With r2SCAN, we obtain for Cs2Li2P2Se6 in C2/m an average volume per atom of 31.4 A^3/atom.
Calculations on MnPt4Zn3 in P4/mmm with r2SCAN yield an average volume per atom of 14.3 A^3/atom.
Calculations on SmOI in P4/nmm with r2SCAN+rVV10 yield an average volume per atom of 24.6 A^3/atom.
With r2SCAN, we obtain for Ca7CoPt24O48 in #65 an average volume per atom of 11.8 A^3/atom.
With r2SCAN, we obtain for Fe14CoAl in #65 an average volume per atom of 11.8 A^3/atom.
With r2SCAN+rVV10, we obtain for Li3BS3 (lithium orthothioborate) in #62 an average volume per atom of 17.7 A^3/atom. In experiments on it, the volume is 18.05 Å³/atom (293 K, diffraction).
Calculations on YIn2Se4 in #166 with rev-vdW-DF2 yield an average volume per atom of 29.6 A^3/atom.
With r2SCAN, we obtain for LiFeAs (lithium iron arsenide) in #129 an average volume per atom of 15.7 A^3/atom. As measured, it has a volume of 14.94 Å³/atom (100 K, diffraction).
Calculations on Cu2CdGeTe2S2 in #5 with r2SCAN yield an average volume per atom of 23.9 A^3/atom.
Calculations on Ga3SiCN3 in #156 with r2SCAN yield an average volume per atom of 11.1 A^3/atom.
Calculations on Li3Cu7P4 in #12 with r2SCAN yield an average volume per atom of 13.3 A^3/atom.
With r2SCAN+U, we obtain for Zn16TiW7O32 in #1 (no spin) an average volume per atom of 13.4 A^3/atom.
With r2SCAN+rVV10, we obtain for Y10Sb3Te3 in #189 an average volume per atom of 27.1 A^3/atom.
With r2SCAN, we obtain for YHf2B6 in #191 an average volume per atom of 10.6 A^3/atom.
With r2SCAN, we obtain for Sr3SO6 in R-3 an average volume per atom of 12.8 A^3/atom.
With r2SCAN, we obtain for InGaS3 in Cmc21 an average volume per atom of 23.1 A^3/atom.